First-principles data

SiS2 in C2 by r²SCAN+rVV10 → volume 25 Å³/atom; vs lab value: SiS2 (I-42d): volume = 21.34 Å³/atom (diffraction)
Fe$_{2}$NiAu in #123 by r2SCAN → volume 13 Å³/atom